Calculated properties

When Heusler Ni2MnSn [Fm-3m] is calculated with B3LYP, the cell volume per atom is 14.4 Å³ per atom. As measured, it has a volume of 13.91 Å³/atom (diffraction).

We ran PBE0 on CsCl-type LaAg [Pm-3m, #221] and found that its cell volume per atom is 28.3 Å³ per atom. In the lab, it shows a volume of 26.58 Å³/atom (diffraction).

We ran GGA-PBEsol on NdN [Fm-3m] and found that its cell volume per atom is 16.6 Å³ per atom. When NdN (Fm-3m) is measured, the volume is 17.18 Å³/atom (diffraction).

We ran revPBE on orthorhombic Ge3 Na1 P3 [Pmc21, #26] and found that its cell volume per atom is 24.4 Å³ per atom. Measurements on it find a volume of 22.51 Å³/atom (93 K, diffraction).